| Compound | Space group | Case | Method | Result | measured |
|---|---|---|---|---|---|
| Bi3 In5 O12 | Ia-3d, No. 230 | - | G0W0 with spin-orbit coupling | calculated band gap 3.52 eV | - |
| NdCu2Mn5O12 | Immm | - | r2SCAN | energy of formation -2.05 eV per atom | - |
| Pd5 Se2(111) surface | C2/c, No. 15 | - | RPBE | adsorption energy of H by RPBE 0.04 eV; adsorption energy of OH by RPBE 1.17 eV; adsorption energy of H less that of OH by RPBE -1.13 eV | - |
| Ag2 Cd1 Si1 Te4 | I-4, No. 82 | - | r2SCAN | shear modulus 14 GPa; Young's modulus 39 GPa | - |
| Ru2 Ta1 | P-3m1, No. 164 | - | r2SCAN | density 14.13 g/cm³; energy above competing phases 151 meV/atom; cohesive energy 7.06 eV/atom; states at Fermi level 0.89 per eV per atom | - |
| In1 Rh2 Y2(211) surface | P4/mbm, No. 127 | - | r2SCAN | work function 3.61 eV | - |
| N9 Sb1(100) surface | P-1, No. 2 | - | r2SCAN+rVV10 | surface energy 0.18 J/m² | - |
| Ag3 O4 V1 | C2/c, No. 15 | - | r2SCAN+rVV10 | net moment 0.00 μB per atom | - |
| O3 W1 | Pbcm, No. 57 | N replacing O (N_O) | the study of a defect (r2SCAN, along one configuration coordinate) | defect's Huang-Rhys factor 13.7; room-temperature width of the acceptor's emission band 0.685 eV | - |
| B1 Rh2 | Pnma, No. 62 | - | r2SCAN | net moment 0.00 μB per atom | - |
| Ni1 P1 Pd1(10-10) surface | P-62m, No. 189 | no spin | r2SCAN | surface energy 1.09 J/m² | - |
| gamma′-Ni3Al(111) surface | Pm-3m, No. 221 | - | r2SCAN | adsorption energy of whole H2O in r2SCAN -0.32 eV | - |
| Fe4 Ge4 U3(114) surface | Immm, No. 71 | - | r2SCAN | work function 3.66 eV | - |
| CoSbTe | P213 | (100) surface | HSE06, as a correction to r2SCAN+rVV10 | ionisation energy by HSE06 5.15 eV; electron affinity by HSE06 4.31 eV | - |
| O2 Si1 | Ibam, No. 72 | - | HSE06 | calculated band gap 7.62 eV | O2 Si1 (P3221): optical gap = 8.5 eV (the onset of absorption, not the exciton's peak, at 80 K, by optical absorption, on a single crystal) |
| Rh1 Ru1 Sc2(311) surface | Fm-3m, No. 225 | - | r2SCAN+rVV10 | work function 3.56 eV | - |